According to DFT (PBE), ytterbium zinc sulfide (YbZnS2) (R-3m) has a cell volume per atom of 19.4 A^3/atom.
At the GFN1-xTB (tight binding) level, Al4P2AsSb (Pmm2) shows a cell volume per atom of 22.2 A^3/atom.
According to PET-OMAD-S (machine-learned potential), tin germanide (SnGe) (P63/mmc) has a cell volume per atom of 23.6 A^3/atom.
According to DFT (PBE), intermetallic Pd3Rh (Pm-3m) has a cell volume per atom of 15.0 A^3/atom.
At the PET-OMat-S (machine-learned potential) level, yttrium scandium aluminum nitride (Y2Sc3AlN6) (P3m1) (+1.5% isotropic strain within the (0001) plane) shows a cell volume per atom of 12.3 A^3/atom.
At the MACE-MPA-0 (machine-learned potential) level, niobium iridium germanide (NbIrGe) (Pnma) (+0.75% isotropic strain within the (001) plane) shows a cell volume per atom of 15.8 A^3/atom. As measured, unstrained NbIrGe (Pnma) has a volume of 15.52 Å³/atom (diffraction).
At the PET-OMAD-S (machine-learned potential) level, SnSi2Ge3 (P3m1) shows a cell volume per atom of 23.5 A^3/atom.
According to PET-OMat-S (machine-learned potential), tantalum niobium carbide (Ta2Nb2C3) (I4/mmm) has a cell volume per atom of 12.7 A^3/atom.
According to DFT (PBEsol), Ba2TiZrO6 (P4/mmm) has a cell volume per atom of 13.6 A^3/atom.
At the DFT (PBE) level, barium strontium zirconium oxide (BaSrZr2O6) (P4/mmm) (under an applied pressure of 3 GPa) shows a cell volume per atom of 14.6 A^3/atom.
According to DFT (PBE), indium aluminum antimonide (InAlSb2) (P-4m2) has a cell volume per atom of 33.3 A^3/atom.
According to GFN1-xTB (tight binding), tungsten molybdenum selenide (WMoSe4) (C2/m) (-1.5% uniaxial strain parallel to [010]) has a cell volume per atom of 19.1 A^3/atom.